Computed values

Li2LaAlTe4 in P2/m by mTASK → average electron effective mass 0.49 m_e
CaLaPd2As2 in P-3m1 by r2SCAN → formation energy -1.26 eV per atom
Cs2AgRhCl6 in Fm-3m by PBEsol+DMFT → largest long-lived d-shell local moment in the paramagnetic state 0.000 Bohr magnetons, max. instantaneous d moment 1.097 Bohr magnetons
A15 V3Al, +1.5% axial strain in the [110] direction by PBEsol → net spin moment 0.00 μ_B/atom
AlBP2 in Pmn21 by AFQMC → cohesive energy per atom 4.533 eV per atom
Ag3TiF7 in R3m by rev-vdW-DF2 → average electron effective mass 0.66 m_e
Mg2Sc2Ni in I4/mmm, +1% equibiaxial strain in (001) by r2SCAN → mean atomic volume 20.2 Å³ per atom
Ba3Pd3Zn3CdSi2 in Cm by vdW-DF-cx → formation energy -0.45 eV per atom
CaLaZnTaO6 in Cm by r2SCAN → frequency of the lowest Γ-point optical mode (negative values denote imaginary frequencies) 65.28 1/cm, mean high-frequency relative permittivity 4.476, static refractive index n(0) averaged over directions 2.116
Bi4SOSe2Cl4 in Cm by rVV10 → average electron effective mass 0.52 m_e
Pd9MgZn2 in P-3m1 by HSE06 → electronic density of states near the Fermi level (within about 0.4 eV) 0.655 states/eV per atom, highest phonon frequency at q = 0 for the cell used in the calculation 254.4 1/cm, energy relative to the composition-weighted average of Pd3Zn and Pd3Mg in their Pm-3m forms 1.793 meV atom⁻¹
Ba3SrNb2O9 in P-3m1, +1% axial strain in the [11-20] direction by PBEsol → mean atomic volume 15.5 Å³ per atom [expt.: unstrained Ba3SrNb2O9 (P63/mmc): volume = 16.33 Å³/atom (diffraction)]
Cs4Ag2PAs in Amm2 by PBEsol → formation energy -0.35 eV per atom
ZrGe2O6 in Cm by PBEsol → mean atomic volume 10.9 Å³ per atom
Cs2Li2SnO4 in C2/m, on the lattice of Rb2Li2SnO4 by DD-r2SCANH → computed band gap Eg 6.19 eV
MgV2S6 in C2/m, -1.5% equibiaxial strain in (001) by r2SCAN → computed band gap Eg 0.88 eV
Ba3Ti2Te6 in I4/mmm by PBEsol → compression modulus 36 GPa
GeSi2C3 in P3m1 by LDA → mean atomic volume 10.7 Å³ per atom
MnP-type platinum monogermanide, +1.5% equibiaxial strain in (100) by HSE06 → mean atomic volume 16.5 Å³ per atom [expt.: unstrained PtGe (Pnma): volume = 16.08 Å³/atom (diffraction)]
AuAlS2 in I-42d by PBEsol → direction-averaged hole mass mh (harmonic mean) 0.434 m_e
In4P2AsSb in R3m by PET-OMat-S (machine-learned potential) → frequency of the lowest Γ-point optical mode (negative values denote imaginary frequencies) 30.41 1/cm, κl,avg (300 K) 6.842 W/mK, phonon thermal conductivity perpendicular to the c-axis at 300 K 7.854 W/mK, lattice thermal conductivity parallel to c (300 K) 4.818 W/mK, isotropic average of the lattice thermal conductivity tensor at 300 K in the absence of isotopic disorder 6.857 W/mK
MgCd2BeSSe3 in Pm by HSE06 → computed minimum direct band gap 2.103 eV
ordered MgSe0.25Te0.75 in Pm by PBEsol+D3 → mean atomic volume 31.1 Å³ per atom
Ti3MoRu2 in P4/mmm by r2SCAN → computed band gap Eg 0.00 eV